DFT results

HSE06 hybrid DFT run on chalcopyrite silver gallium disulfide, +2% strain applied along the [100] axis finished: volume per atom = 21.8 Å3/atom [observed: unstrained AgGaS2 (I-42d): volume 21.30 Å³/atom (diffraction)]
rev-vdW-DF2 run on Zn2Ir2NbTiMg2 (P-4m2) finished: average DOS within approximately ±0.2 eV of the Fermi level = 0.639 states/eV per atom
r2SCAN meta-GGA run on AlBi3O6 (R3), under 9 GPa finished: unit-cell parameter a = 5.777 angstrom, cell length c = 13.36 angstrom, density = 9.680 g/cc, avg. NN distance rNN = 2.028 angstrom, mean distance d_avg of the 6 nearest atoms from the Bi site = 2.354 angstrom
OFR2 run on NiCu5 (R32) finished: enthalpy of formation = 0.02 eV/atom
GGA-PBEsol run on Sr6SnSiNF (F-43m) finished: bulk modulus = 42 GPa
PET-MAD-S 1.6 (machine-learned potential) run on PdPt5Ti4 (P4/mmm) finished: G_VRH = 62.86 GPa, Hill-averaged Young's modulus = 168.7 GPa, single-crystal elastic constant C11 = 223.7 GPa, single-crystal elastic constant C12 = 137.3 GPa, single-crystal elastic constant C13 = 152.8 GPa, single-crystal elastic constant C33 = 291.4 GPa
GLLB-SC run on Ba2GeSe4 (P21/m), +3% biaxial strain in the (100) plane finished: theoretical energy band gap = 2.96 eV
r²SCANh run on thortveitite (Sc2Si2O7) (C2/m), at 2.5 GPa finished: theoretical energy band gap = 6.05 eV